First-principles data

We ran DFT (PBEsol) on MgMn4Zr (space group F-43m) and found that its cell volume per atom is 13.2 Å3/atom.
We ran optB86b-vdW on PPt3Y (space group P4mm) and found that its cell volume per atom is 17.4 Å3/atom.
When Ga4CO4 (space group I-4) is calculated with SevenNet-l3i5+D3(BJ) (machine-learned potential), the cell volume per atom is 13.2 Å3/atom.
We ran revTPSS on AlCa2Ir2Si (space group P4mm) and found that its enthalpy of formation is -0.69 eV per atom.
We ran DFT (PBEsol) on Eu4O4SeS (space group C2/m) and found that its enthalpy of formation is -2.69 eV per atom.
When HfSSe (space group P3m1) is calculated with rVV10, the wavenumber of the lowest-lying optical phonon at the Brillouin zone centre (negative if imaginary) is 18.69 cm^-1.
We ran r2SCAN meta-GGA on BGa3N2P2 (space group P-4m2) and found that its wavenumber of the lowest-lying optical phonon at the Brillouin zone centre (negative if imaginary) is 123.2 cm^-1.
We ran GW (G₀W₀@r2SCAN) on Ni3Si3Ti2Zr (space group P3m1) (under biaxial strain of +1.5% in the (0001) plane) and found that its calculated VBM–CBM gap is 1.18 eV.
When CaF2 (space group P42/mnm) is calculated with DFT (PBEsol), the enthalpy of formation is -3.89 eV per atom. Experiment gives CaF2 (Fm-3m) a formation enthalpy of -1228 kJ/mol (quoted from a thermochemical compilation).
When CuLaPdY (space group Amm2) is calculated with MACE-MPA-0 (machine-learned potential), the Hill-averaged shear modulus GH is 18.39 GPa, the Hill-averaged Young's modulus is 50.00 GPa, the νH is 0.359, the speed of sound (longitudinal, polycrystalline) is 3.490 km s⁻¹, the vt (polycrystal) is 1.635 km s⁻¹ and the Debye temperature derived from elastic moduli is 190.0 K.
When ordered Sc2Se1.5S0.5Te (space group C2) (under biaxial strain of -1% in the (010) plane) is calculated with HSE03+SOC, the cell volume per atom is 26.2 Å3/atom.
When MgSn2Y (space group P4/mmm) (sheared by +2.25% between the [001] and [110] axes) is calculated with rMS-RPBEl, the calculated VBM–CBM gap is 0.00 eV.
When BiCl6CsCu2 (space group R-3) (under 0.5 GPa pressure) is calculated with WC, the calculated min. direct gap is 2.061 eV.
We ran SevenNet-0 (machine-learned potential) on SrThCl6 (space group R-3) (remark: doubtful: it relaxed to a cell whose proportions differ from the given one's by over 8%) and found that its enthalpy of formation is -2.37 eV per atom.
When AlSbSe3 (space group C2/m) is calculated with r2SCAN+D3(BJ), the enthalpy of formation is -0.54 eV per atom.
When zircon LuO4V (+2.4% uniaxial deformation along [001]) is calculated with HSE06+BSE (remark: doubtful), the lowest direct exciton binding energy is 1.033 eV, the first bright exciton energy EX is 3.917 eV and the BSE refractive index at 589 nm is 2.204.
We ran r2SCAN meta-GGA on NSi2Y4 (space group I4/mmm) and found that its enthalpy of formation is -1.05 eV per atom.
We ran HSE06 hybrid DFT on C4SiTi2W (space group P3m1) and found that its average DOS within approximately ±0.2 eV of the Fermi level is 0.231 states/eV per atom.
When In4N3Sb (space group Pm-3m) is calculated with PET-OMAD-S (machine-learned potential), the enthalpy of formation is 0.83 eV per atom.
We ran DFT (PBEsol) on AsNa2PS4 (space group P1) (+2% uniaxial deformation along [001]) and found that its cell volume per atom is 22.7 Å3/atom.
We ran r2SCAN+D3(BJ) on PdSe8SrV2 (space group P-3) and found that its calculated VBM–CBM gap is 0.38 eV.
We ran r2SCAN meta-GGA on AlFeMo (space group P-3m1) (remark: not the ground state) and found that its density is 7.164 g/cm3, its average nearest-neighbor distance is 2.555 Å, its lattice parameter a is 4.213 Å, its c is 5.392 Å, its mean Fe–neighbor distance (14 nearest neighbors) is 2.800 Å and its mean Mo–neighbor distance (14 nearest neighbors) is 2.811 Å.
We ran CAM-B3LYP+SOC on ordered Ba0.25Ca0.75Te (space group P4/mmm) and found that its B0 is 36 GPa.
When B2CoPt (space group Amm2) is calculated with DFT (PBEsol), the average DOS within approximately ±0.2 eV of the Fermi level is 0.427 states/eV per atom, the avg. Fermi velocity vF is 3.984 10⁵ m/s, the Hill-averaged shear modulus GH is 84.34 GPa, the Hill-averaged Young's modulus is 231.7 GPa, the νH is 0.373 and the speed of sound (longitudinal, polycrystalline) is 5.767 km s⁻¹.
When AuGeAs (space group R3m) is calculated with r2SCAN meta-GGA, the enthalpy of formation is -0.04 eV per atom.
When Cu8Mn (space group I4/mmm) is calculated with DFT-LDA (remark: not the ground state), the net magnetic moment μ is 0.43 Bohr magnetons per atom.
We ran rev-vdW-DF2+U on Cl5CrLi2O (space group Cm) and found that its maximum site-projected spin moment is 1.298 Bohr magnetons.
When NiCrF6 (space group R-3) is calculated with HSE06 hybrid DFT (remark: without LO-TO splitting), the top zone-centre optical mode is 663 cm^-1.
We ran DFT (PBEsol) on Ba3Pb2S6Sn (space group C2) and found that its B0 is 41 GPa.
When CdCsP (space group P63/mmc) is calculated with r2SCAN+rVV10+SOC, the calculated VBM–CBM gap is 0.71 eV.
When MnO3Sr2 (space group Immm) (+0.5% uniaxial deformation along [010]) is calculated with DFT-LDA, the calculated VBM–CBM gap is 0.00 eV.
When TiTaWMo (space group Pmmm) is calculated with HSE06 hybrid DFT, the calculated VBM–CBM gap is 0.00 eV.